According to DFT-HSE06, Sr4Al3In in Pm has a calculated VBM–CBM gap of 0.00 eV.
At the GW (G0W0 from HSE06) level, TiSi3O8 in Immm shows a calculated VBM–CBM gap of 4.53 eV.
Experimentally, CdSe (P63mc) has a band gap of 1.7 eV (bulk). At the DFT-PBEsol level, wurtzite CdSe shows a calculated VBM–CBM gap of 0.53 eV.
According to BLYP, PtPd2Al in I4/mcm has a calculated VBM–CBM gap of 0.00 eV.
According to DFT-HSE06, the (001) surface of BaIr4Ge6 in I-42m (4.5 Å film) has a calculated VBM–CBM gap of 0.00 eV.
At the DFT-HSE06 level, Zr6B2CS3 in C2/m shows a calculated VBM–CBM gap of 0.00 eV.
At the DFT (LDA) level, the MgRh2Si(110) surface in Fm-3m (d_slab = 8.4 Å) shows a calculated VBM–CBM gap of 0.00 eV.
At the HISS level, the Pb2SnS3(010) surface in Pmmn (d_slab = 12.4 Å) shows a calculated VBM–CBM gap of 1.95 eV.
At the HSE12 level, a (010) slab of MgSiPAs (approximately 8 Å in thickness, {110}-oriented in the parent tetragonal frame, bismuth in place of the outermost arsenic) shows a calculated VBM–CBM gap of 1.56 eV.
In experiments on bulk Cu3Sn (Cmcm), the band gap is 0 eV (metallic, no gap). According to DFT-PBEsol, the Cu3Sn(311) surface in Pm-3m (d_slab = 10.3 Å) has a calculated VBM–CBM gap of 0.00 eV.
At the HISS level, the TiTaSb(100) surface in I4/mmm (d_slab = 8.0 Å) shows a calculated VBM–CBM gap of 0.00 eV.
According to TPSS, Mg2OS in I-42d has a calculated VBM–CBM gap of 2.75 eV.